When 15R-zinc sulphide is calculated with r2SCAN, the energy of formation is -1.00 eV per atom. Measurements on ZnS (sphalerite, F-43m) find a formation enthalpy of -202.92 kJ/mol (298.15 K).

When LiCa4GaAs4 [Cm, no. 8] (uniaxial [001] strain of +0.8%) is calculated with PBE, the volume is 24.6 Å³ per atom.

When cubic zirconium nitride is calculated with LDA, the elastic constant C44 is 125.5 GPa, the Poisson's ratio (Hill average) is 0.251, the longitudinal speed of sound in a polycrystal is 8.188 km/s, the transverse speed of sound in a polycrystal is 4.724 km/s and the elastic Debye temperature is 688.9 K. In the lab, it shows a C44 of 138 GPa (295 K, neutron scattering), a Poisson's ratio of 0.26 and a Debye temperature of 515 K (B1, calorimetric, computed per mole of metal atoms only, low-temperature specific heat).

We ran PET-OMat-S (machine-learned potential) on Rb4WS4 [P-43m] and found that its lowest optical phonon at the zone centre (negative if imaginary) is 33.40 cm⁻¹.

When K6TaNbSe16 [C2, no. 5] is calculated with PBE, the energy of formation is -0.71 eV per atom.

We ran PET-OMAD-S+D3(BJ) (machine-learned potential) on MoW3S8 [Imm2, no. 44] (uniaxial [001] strain of +2.4%) and found that its energy relative to the unstrained cell is 6.650 meV/atom and its uniaxial stress, positive in tension is 5.389 GPa.

We ran PET-OMAD-S (machine-learned potential) on KLaTi2O6 [P4/mmm, no. 123] (biaxially strained by -1% in the (001) plane) and found that its volume is 11.7 Å³ per atom.

When Ba2ZrTiO6 [P4/mmm, no. 123] is calculated with LDA, the volume is 13.2 Å³ per atom.